First-principles data

r2SCAN predicts that Pd2Si in P-62m has a cell volume per atom of 14.1 Å³/atom. In experiments on Pd2Si (P-62m), the volume is 13.94 Å³/atom (diffraction).